DFT results

## CsLiFe$_2$O$_4$ (space group P2$_1$, monoclinic)
DFT (r2SCAN) results
maximum magnetic moment on an individual atom: 3.52 Bohr magnetons
saturation magnetisation μ_0M_s: 0.00 T
min(E$_{non}$-FM) − E$_{FM}$: -416 meV per magnetic atom

## CuCo2ScO6 (space group R3)
r2SCAN+rVV10 results
maximum magnetic moment on an individual atom: 0.75 Bohr magnetons
saturation magnetisation μ_0M_s: 0.25 T
min(E$_{non}$-FM) − E$_{FM}$: 56 meV per magnetic atom

## Fe$_4$Co$_2$NiIr (space group P4/mmm, tetragonal)
DFT (r2SCAN) results
maximum magnetic moment on an individual atom: 3.18 Bohr magnetons

## KNiAsO$_4$ (space group R$\bar{3}$, rhombohedral)
DFT (r2SCAN) results
maximum magnetic moment on an individual atom: 1.66 Bohr magnetons
saturation magnetisation μ_0M_s: 0.00 T
min(E$_{non}$-FM) − E$_{FM}$: -5 meV per magnetic atom
observed: ordered moment 1.8 μB (for Ni, neutron powder diffraction)